DFT results

Formula & Space group & System & Method & Result & experimental value \\
\hline
rock-salt CsCl & Fm-3m & +0.5% uniaxial strain along [111] & PBE & calculated band-gap energy 4.77 eV & unstrained CsCl (Pm-3m): band gap 8.3 eV \\
N2 Nb1 Ti1 & C2/m, no. 12 & +1.5% strain along [010], no Poisson relaxation & rSCAN & mean density of states in a window of roughly ±0.2 eV centred on E$_{F}$ 0.397 states/eV per atom; energy relative to the unstrained structure 3.239 meV/atom; stress along the uniaxial loading direction (positive for tension) 7.350 GPa & - \\